DFT results

- C-type yttrium(III) oxide: DFT-PBEsol E_f -3.70 eV per atom [lab value: formation enthalpy = -1905 kJ/mol (cubic, thermochemical tables)]
- magnesium silicon arsenide (MgSiAs2) in Pna21, #33: GLLB-SC computed E_g (direct) 2.678 eV [lab value: MgSiAs2 (I-42d): band gap = 1.83 eV]
- Mg4As2Te in P-6m2, #187: PBEsol+SOC (remark: doubtful) orientationally averaged effective hole mass (harmonic average) 0.437 mₑ
- AuCu3Ge4 in P2/m, #10, -1.5% strain applied along the [100] axis: DFT-PBEsol lattice constant a 4.961 Å, unit-cell edge length b 3.921 Å, unit cell dimension c 6.594 Å, density ρ 8.780 g/cm^3, average distance from each atom to its closest neighbor 2.474 Å, shortest Ge–neighbor distance in the first coordination shell 2.445 Å
- Ti4N4Cl3Br, 2D sheet: DFT-PBE (remark: doubtful) IP 6.46 eV
- Y2Sc5GaN8 in P4/mmm, #123, under biaxial strain of -2% in the (001) plane: DFT-PBEsol out-of-plane strain normal to (001) 1.238 %
- AgCu3O2 in Cmce, #64, -1% strain applied along the [100] axis: DFT-PBEsol E(ε) − E(0) 0.166 meV atom⁻¹, tension-positive uniaxial stress -0.341 GPa
- EuGeN2 in P3m1, #156, under biaxial strain of -1% in the (0001) plane: DFT-PBEsol Fermi-surface average of v_F 0.963 10⁵ m/s, largest local spin magnetic moment μ_spin 6.393 μB, E(ε) − E(0) 0.875 meV atom⁻¹, average in-plane normal stress (+ tensile, − compressive) -0.920 GPa
- trigonal Te in P3121, +1.2% biaxial strain in the (0001) plane: PBE+D3(BJ) mean atomic volume 32.5 Å³ per atom [lab value: unstrained Te (P3121): volume = 34.00 Å³/atom (diffraction)]
- Ga4PAs3 in Cm, #8: LAK mean atomic volume 23.2 Å³ per atom
- K2FeCoSe4 in C2, #5, under biaxial strain of +2.4% in the (001) plane: DFT-PBE net magnetic moment μ 0.13 Bohr magnetons per atom
- BAl2N3 in Immm: DFT-PBEsol mean atomic volume 7.4 Å³ per atom
- Al8Te3Se3S2 in Pm, #6: DFT (LDA) orientationally averaged effective hole mass (harmonic average) 0.394 mₑ
- Ru3RhCo2Al6 in Cmmm, -0.8% biaxial strain in the (001) plane: BLYP density of states N(E) averaged over approximately E_F ± 0.4 eV 0.554 states/eV per atom
- GaSbSe2Te, 2D sheet: DFT-PBEsol (remark: without LO-TO splitting) highest-frequency Γ mode without LO–TO splitting 218 cm-1
- TiTaTe4 in P-3m1, #164, -4.5% strain applied along the [11-20] axis: rev-vdW-DF2 mean atomic volume 26.1 Å³ per atom
- Janus SnSSe in P3m1, -0.5% biaxial strain in the (0001) plane: GW (G0W0 from PBE) computed E_g (direct) 1.958 eV
- HfGeN2 in C2/m, #12: DFT-PBEsol computed E_g (direct) 1.175 eV
- B2AlP2As in P3m1, +2.4% uniaxial strain along [0001], other dimensions held: DFT-PBE average distance from each atom to its closest neighbor 2.069 Å, shortest P–neighbor distance in the first coordination shell 1.989 Å, largest P–ligand distance in the first coordination shell 2.111 Å
- sinoite (disilicon dinitride oxide), P = 20 GPa: DFT-PBEsol largest O–ligand distance in the first coordination shell 1.619 Å, ΔV/V_0 -17.23 %
- h-BN in P63/mmc, +2% uniaxial strain along [11-20]: GFN1-xTB (tight binding) mean atomic volume 9.3 Å³ per atom [lab value: unstrained BN (P63/mmc): volume = 9.04 Å³/atom (diffraction)]
- SnPbSSe in R3m, #160: DFT (LDA) E_f -0.50 eV per atom
- Ba2ZrTiO6 in Fm-3m, #225, R3m symmetry prior to optimization: revPBE computed E_g (direct) 2.422 eV
- AgAuCd2Bi2 in R3m: DFT-PBE density ρ 9.907 g/cm^3, average distance from each atom to its closest neighbor 2.952 Å, lattice constant a 4.831 Å, unit cell dimension c 23.58 Å, mean distance between the bismuth site and the 4 closest atoms 2.955 Å